Calculated properties

| formula | symmetry | system | theory | remark | result | measured |
|---|---|---|---|---|---|---|
| TiNi2Sn | Fm-3m | - | PBEsol | - | lattice parameter a 6.038 Å; calculated density 8.567 g/cm3; average nearest-neighbor distance ⟨d_NN⟩ 2.615 Å; shortest Sn nearest-neighbour distance 2.615 Å; maximum first-shell bond length around tin 2.615 Å | a = 6.095 Å (full-Heusler cubic, powder), density 8.35 g/cm³ (AlCu2Mn type, powder, X-ray density) |
| Hf2TiC3 | P-3m1 | - | r²SCAN | without LO-TO splitting | ω_max(Γ) 689 cm-1 | - |
| ScTlSe2 | R-3m | - | r²SCAN | - | calculated VBM–CBM gap 0.9 eV | - |
| Hf2ZrC2N | P-3m1 | - | r²SCAN | doubtful: it includes the strain energy of another functional's geometry | ΔE_f -1.5 eV/atom | - |
| NaNCO | R3m | - | PBEsol | - | wavenumber of the lowest-lying optical phonon at the Brillouin zone centre (negative if imaginary) 118.5 cm-1 | - |
| NiAs-type nickel(II) telluride | P63/mmc | - | r²SCAN | - | average volume per atom 18 Å3/atom | volume 18.15 Å³/atom (diffraction) |
| rock-salt zinc oxide | Fm-3m | - | PBEsol | - | average volume per atom 10 Å3/atom | ZnO (P63mc): volume 11.80 Å³/atom (diffraction) |
| rock-salt NaF | Fm-3m | -3% uniaxial strain along [110], other dimensions held | PBE+D3 | - | hole effective mass (harmonic mean over directions) 2.331 m_e; total energy per atom referenced to zero strain 3.123 meV per atom; stress along the uniaxial loading direction (positive for tension) -2.726 GPa | - |
| CaAlSiH | P3m1 | -3% biaxial strain in the (0001) plane | PBEsol | - | hole effective mass (harmonic mean over directions) 0.297 m_e; Voigt–Reuss–Hill shear modulus 43.98 GPa; Hill Young's modulus E_H 108.5 GPa; second-order elastic constant C11 179.9 GPa; second-order elastic constant C12 66.00 GPa | - |
| cubic calcium fluoride | - | under biaxial strain of +1% in the (111) plane | PBE+D3 | - | average volume per atom 14 Å3/atom | unstrained CaF2 (Fm-3m): volume 13.59 Å³/atom (298 K, diffraction) |
| GaBAs2 | P-4m2 | - | PBE | - | average volume per atom 19 Å3/atom | - |
| hexagonal lanthanum chloride | P63/m | -4.5% (0001) biaxial strain, out-of-plane dimension fixed | PBEsol | - | total energy per atom referenced to zero strain 27.49 meV per atom; half-trace of the in-plane stress tensor (compression negative) -3.982 GPa | - |
| CdPbSe2 | P-4m2 | - | PBE | without LO-TO splitting | ω_max(Γ) 149 cm-1 | - |
| fluorite-type PtGa2 | Fm-3m | applied [110]–[001] shear of +3.38% | PBEsol | - | electrical resistivity at 300 K 11 μΩ-cm | unstrained PtGa2 (Fm-3m): resistivity 19.05 μΩ cm (single crystal, 293 K, four-probe) |
| Mg3ZnO4 | Pm-3m | - | r²SCAN+rVV10 | doubtful: it includes the strain energy of another functional's geometry | mixing energy relative to MgO and ZnO in the Fm-3m structure -1.791 meV per atom | - |
| GaBP2 | R3m | +3% (0001) biaxial strain, out-of-plane dimension fixed | PBE+D3(BJ) | - | calculated VBM–CBM gap 0.7 eV | - |
| Al2BAs3 | P3m1 | applied [1-100]–[0001] shear of +3.6% | HSE06@PBE | - | calculated direct band gap 1.119 eV | - |
| Li2CuSb | F-43m | - | PET-OMat-S (machine-learned potential) | - | bulk modulus B_0 53 GPa | - |
| ordered In0.5Al0.5N | P3m1 | - | PBE | - | average volume per atom 13 Å3/atom | - |
| chalcopyrite silver gallium selenide | - | - | PBEsol | - | bulk modulus B_0 61 GPa | bulk modulus 59.8 GPa (chalcopyrite) |
| InGaAsSb | P4mm | - | PBEsol | - | near-Fermi-level density of states (DOS, window half-width ≈ 0.2 eV) 0.367 states/eV per atom; mean magnitude of the group velocity on the Fermi surface 8.177 10⁵ m/s | - |
| 1T-lithium titanium disulfide | P-3m1 | under biaxial strain of -0.8% in the (11-20) plane | PET-MAD-S 1.6 (machine-learned potential) | - | total energy per atom referenced to zero strain 0.979 meV per atom; half-trace of the in-plane stress tensor (compression negative) -1.235 GPa | - |
| Li2ZnGe | F-43m | - | PET-OMat-S (machine-learned potential) | - | ΔE_f -0.3 eV/atom | - |
| rock-salt TiC | Fm-3m | at 6 GPa | LDA | - | near-Fermi-level density of states (DOS, window half-width ≈ 0.2 eV) 0.149 states/eV per atom | - |